rhombohedral Sb2Te3 (R-3m)
functional: r²SCAN+rVV10
elastic tensor component C33: 33.2 GPa
elastic tensor component C44: 20.8 GPa
elastic tensor component C66: 29.0 GPa

grossular garnet Ca3Al2Si3O12
functional: B3LYP
K_0: 162 GPa
experiment: bulk modulus 172 GPa (grossular, 298 K)

BiTeI (P3m1)
functional: DFT (LDA)
ω_max(Γ) with LO-TO splitting: 154 cm^-1

alpha-Cd3P2 (P42/nmc)
functional: SCAN
ΔE_f: -0.11 eV atom⁻¹
experiment: formation enthalpy -120 kJ/mol (298 K, thermochemical tables)

spinel MnFe2O4 (Fd-3m)
functional: optB86b-vdW
lattice parameter along the a axis: 8.380 angstrom
experiment: a = 8.56 Å (H1_1 (spinel type), diffraction)

CsCl-type GdRh
functional: hybrid DFT (HSE06)
net magnetization: 3.44 μ_B/atom
experiment: GdRh (phase not stated): saturation moment per atom 3.3 μB (4.2 K)

cubic VO
functional: BEEF-vdW
V spin magnetic moment m_s: 1.92 Bohr magnetons

inverse spinel NiFe2O4 (Imma)
functional: HSEsol
K_0: 214 GPa
experiment: NiFe2O4 (Fd-3m): bulk modulus 198.2 GPa

B27-TiB
functional: SCAN
ΔE_f: -0.87 eV atom⁻¹
experiment: formation enthalpy -160.2 kJ/mol (orthorhombic, 298 K)

CePt (Cmcm)
functional: revTPSS
ΔE_f: -0.89 eV atom⁻¹
experiment: formation enthalpy -207.6 kJ/mol (298 K, high temperature calorimetry)

Li2Pt3B (P4332)
functional: PBE0
lattice parameter along the a axis: 6.781 angstrom
experiment: a = 6.755 Å (diffraction)

Cs2SO4 (Pnma)
functional: PET-OMat, harmonic, on a structure that the potential relaxed and DFT didn't
remark: without LO-TO splitting
highest phonon wavenumber at q = 0 (without LO–TO splitting): 1067 cm^-1